How well do first-principles methods describe CrSBr (Pmmn)?

### Debye temperature
| source | value | notes |
|---|---|---|
| r²SCAN+rVV10 | 293 K | calculated |
| experiment | 245 K | single crystal, calorimetric, T^3 term of specific heat |

### Highest zone-center phonon (calculated without LO-TO splitting)
| source | value | notes |
|---|---|---|
| r²SCAN+rVV10 | 362 cm⁻¹ | calculated |
| rVV10 | 341.1 cm⁻¹ | calculated |
| rev-vdW-DF2 | 353.1 cm⁻¹ | calculated |
| vdW-DF-cx | 366.3 cm⁻¹ | calculated |
| experiment | 367.5 cm⁻¹ | orthorhombic layered, single crystal, Raman scattering |

### Bulk modulus
| source | value | notes |
|---|---|---|
| r²SCAN+rVV10 | 33 GPa | calculated |
| experiment | 17.15 GPa | powder |
| experiment | 17.1 GPa | with a fitted pressure derivative of 12.6, at room temperature, by x-ray diffraction under pressure, on a powder |